First-principles data

- NiPtIr2Si4 [Pm]: SevenNet-0 (machine-learned potential) (remark: without LO-TO splitting) maximum zone-center phonon frequency (no LO-TO splitting) 367 cm⁻¹
- CaCO3 [R-3c], at 5 GPa: DFT (PBEsol) (remark: without LO-TO splitting) maximum zone-center phonon frequency (no LO-TO splitting) 1461 cm⁻¹ [experiment: CaCO3 (calcite, R-3c): highest zone-centre phonon = 1440 cm⁻¹ (powder, film, micro-Raman)]
- ZnSiO3 [Imm2]: SevenNet-l3i5+D3(BJ) (machine-learned potential) (remark: without LO-TO splitting) maximum zone-center phonon frequency (no LO-TO splitting) 846 cm⁻¹
- LaYAl2O6 [P4/mmm]: SevenNet-0 (machine-learned potential) (remark: without LO-TO splitting) maximum zone-center phonon frequency (no LO-TO splitting) 784 cm⁻¹
- TiMoN2 [P-6m2]: DFT (PBE) (remark: without LO-TO splitting) maximum zone-center phonon frequency (no LO-TO splitting) 585 cm⁻¹
- HfSSe [P3m1]: PBE+D3(BJ) (remark: without LO-TO splitting) maximum zone-center phonon frequency (no LO-TO splitting) 302 cm⁻¹
- Pb3ZnSeTe3 [R3m]: PET-MAD-S 1.6 (machine-learned potential) (remark: without LO-TO splitting) maximum zone-center phonon frequency (no LO-TO splitting) 185 cm⁻¹
- GaLi2Sr [R-3m]: PET-OMat-S (machine-learned potential) (remark: without LO-TO splitting) maximum zone-center phonon frequency (no LO-TO splitting) 342 cm⁻¹
- ordered Sc0.5In0.5N [R-3m]: DFT (LDA) (remark: without LO-TO splitting) maximum zone-center phonon frequency (no LO-TO splitting) 594 cm⁻¹
- ScSbSeTe2, sheet: DFT (r2SCAN) (remark: without LO-TO splitting) maximum zone-center phonon frequency (no LO-TO splitting) 251 cm⁻¹
- LaB6 [Pm-3m], at 4 GPa: DFT (PBEsol) (remark: without LO-TO splitting) maximum zone-center phonon frequency (no LO-TO splitting) 1331 cm⁻¹ [experiment: LaB6 (Pm-3m) at ambient pressure: highest zone-centre phonon = 1234 cm⁻¹ (powder, Raman scattering)]
- ordered Cd0.5Hg0.5S0.75Se0.25 [P3m1], -2% equibiaxial strain in (10-10): DFT (PBE) (remark: without LO-TO splitting) maximum zone-center phonon frequency (no LO-TO splitting) 278 cm⁻¹
- chalcopyrite GaAgS2, +3% equibiaxial strain in (001): DFT (PBE) (remark: without LO-TO splitting) maximum zone-center phonon frequency (no LO-TO splitting) 341 cm⁻¹ [experiment: unstrained GaAgS2 (I-42d): highest zone-centre phonon = 368.3 cm⁻¹ (E(TO) mode)]
- Bi2MnTe4, atomically thin sheet: PET-OMat-S (machine-learned potential) (remark: without LO-TO splitting) maximum zone-center phonon frequency (no LO-TO splitting) 142 cm⁻¹
- BaPb3 [Pm-3m]: SevenNet-0 (machine-learned potential) (remark: without LO-TO splitting) maximum zone-center phonon frequency (no LO-TO splitting) 85 cm⁻¹
- TiO2-II [Pbcn]: Buckingham (force field) (remark: without LO-TO splitting) maximum zone-center phonon frequency (no LO-TO splitting) 844 cm⁻¹ [experiment: TiO2 (rutile, P42/mnm): highest zone-centre phonon = 24.78 THz (B2g mode, Raman scattering)]